Computed values

| Compound | Space group | Case | Functional | Remark | Result | experimental value |
|---|---|---|---|---|---|---|
| Cs2AgCuBr6 | I4/mmm | Ba substituting for Cs, 25% Ba | PBEsol+SOC | doubtful | net spin magnetization integrated over the cell 0.004 μB; maximum local spin moment 0.002 μB | - |
| HfN(10-10) surface | P6₃/mmc, hexagonal | 5.4 Å thick | MS-B86bl | doubtful: it includes the strain energy of another functional's geometry | surface energy σ 1.97 J m-2 | - |
| Ag₃PS₄ | Pmn2₁, orthorhombic | I_S center (site 2 of 3), 1 in every 16 substituted | PBEsol | - | calculated energy gap between occupied and unoccupied states 0.071 eV | - |
| Cu₃AgCd₂Ge₂S₄Se₄ | C2, monoclinic | - | PET-OMat-S (machine-learned potential) | - | polycrystalline shear wave velocity 2.049 km/s; θ_D from the mean sound velocity 241.5 K | - |
| Hf2Mo2C3Si | P3m1 | - | LAK | doubtful: it includes the strain energy of another functional's geometry | enthalpy of formation -0.45 eV/atom | - |
| InGaAlN₃ | P6₃mc, hexagonal | Ti_In center, 1 in every 8 substituted | N12 | doubtful | net spin magnetization integrated over the cell 0.125 μB; maximum local spin moment 0.095 μB | - |
| Li2CaGe | Fm-3m | Cd substituting for Li, 1 in 32 | r²SCAN | - | calculated energy gap between occupied and unoccupied states 0.000 eV | - |
| SnS | P212121 | - | PBEsol | - | volume 24.1 Å³/atom | SnS (Pnma): volume 24.54 Å³/atom (diffraction) |
| Al₃B₅N₅P₃ | Cm, monoclinic | 2D slab, 2 layers thick | LDA | - | directional harmonic mean hole mass ⟨1/m_h*⟩⁻¹ 0.324 m₀ | - |
| La3IrAu | Cmcm | neutral H interstitial, 30-atom cell, from the pure elements | optB88-vdW | doubtful: it includes the strain energy of another functional's geometry | energy of formation -0.91 eV | - |
| IrCo₄Ni₃ | P3m1, trigonal | - | MACE-MPA-0 (machine-learned potential) | - | second-order elastic constant C44 85.42 GPa; ν_H 0.304; speed of sound (longitudinal, polycrystalline) 5.802 km/s; polycrystalline shear wave velocity 3.080 km/s; θ_D from the mean sound velocity 451.9 K | - |
| IrNi₇GeSi₇ | Pm, monoclinic | Au_Ni center (site 7 of 7), 1 in every 14 substituted | PBEsol | - | substitution energy E_sub 1.47 eV | - |
| ordered Ga₀.₅Al₀.₅Sb | I-42d, tetragonal | Ti_Al center, 1 in every 10 substituted | r²SCAN | - | calculated width of the largest electronic gap close to E_F 0.453 eV; calculated energy gap between occupied and unoccupied states 0.453 eV | - |
| TiRhCoIn | I-4m2, tetragonal | Ni_Co center, 1 in every 8 substituted | PBEsol | - | N(E) within ~0.4 eV of E_F 0.671 states/eV per atom; spin polarization around the Fermi energy 6.48 %; net spin magnetization integrated over the cell 1.88 μB; maximum local spin moment 1.073 μB | - |
| As₃SeS₂Cl₃ | R3, rhombohedral | - | rVV10 | - | enthalpy of formation -0.51 eV/atom | - |
| KNbO3 | Fd-3m | Rb substituting for K, 1 in 8 | HSE06 | - | lattice parameter a 10.57 Å; ⟨d_NN⟩ (dopant site, 6-fold coordination) 2.754 Å; relative change in volume per atom 0.400 % | - |
| RbNiBr₃(10-10) surface | P6₃/mmc, hexagonal | 12.5 Å thick | optPBE-vdW | not the ground state | maximum local spin moment 1.377 μB | - |
| Sc₄AgAl₃ | Pmmm, orthorhombic | - | OFR2 | - | N(E) within ~0.4 eV of E_F 0.665 states/eV per atom | - |
| LaRh₂B₂N(100) surface | I4/mmm, tetragonal | 9.7 Å thick | PBEsol | - | N(E) within ~0.2 eV of E_F 0.303 states/eV per atom | - |
| HfWSi | Pnma | - | r2SCAN+SOC | - | N(E) within ~0.4 eV of E_F 0.347 states/eV per atom | - |
| CsCl-type TmCd | Pm-3m | (110) surface, 5.2 Å film | LDA | - | net magnetization 0.67 μB/atom | - |
| Ag₇Au₂Cu | Pm, monoclinic | - | EAM (force field) | - | volume 16.5 Å³/atom | - |
| SnSTe | I4₁md, tetragonal | v_S× center, 24-site supercell | HSE06 | doubtful: the cells may differ in a second way, such as a distortion that only some of them made, so their differences needn't come from the stated change | N(E) within ~0.4 eV of E_F 0.114 states/eV per atom | - |
| MgAg₂SiTe₄(100) surface | I-42m, tetragonal | 6.3 Å thick | TASK | doubtful: the cells may differ in a second way, such as a distortion that only some of them made, so their differences needn't come from the stated change | electron affinity (EA) 2.80 eV | - |
| double perovskite Ba₂InTaO₆ | - | Sr_Ba center, 1 in every 8 substituted | DD-PBE0 | - | calculated width of the largest electronic gap close to E_F 6.542 eV; calculated energy gap between occupied and unoccupied states 6.542 eV | - |
| ferroelectric LiTaO₃ | - | Ru_Li center, 1 in every 8 substituted | HSE06 | doubtful | net spin magnetization integrated over the cell 0.250 μB; maximum local spin moment 0.038 μB | - |
| Sc₄IrPt₂Zn | R-3m, rhombohedral | Mg_Sc center (8-fold site), 1 in every 16 substituted | HSE06 | - | N(E) within ~0.4 eV of E_F 0.349 states/eV per atom | - |
| ordered Hg₀.₅Zn₀.₅Se(110) surface | I-42d, tetragonal | 8.3 Å thick | HLE16 | - | VBM depth below vacuum 7.18 eV | - |
| YInAl₆N₈ | Pm, monoclinic | - | HSE06 | - | calculated width of the largest electronic gap close to E_F 3.168 eV; calculated energy gap between occupied and unoccupied states 3.168 eV | - |
| BiIn₃Sb₂Te₉ | P1, triclinic | v_Te× center (site 3 of 9), 30-atom supercell, elemental reference states | HSE06+D3(BJ) | doubtful: it includes the strain energy of another functional's geometry | energy of formation 2.11 eV | - |
| Sr₂Bi₂O₂Se₃(010) surface | C2/m, monoclinic | 8.1 Å thick | rev-vdW-DF2 | - | VBM depth below vacuum 4.57 eV | - |
| IrRh₅Pt₂Al₈ | Fmmm, orthorhombic | - | r2SCAN+SOC | - | N(E) within ~0.4 eV of E_F 0.285 states/eV per atom | - |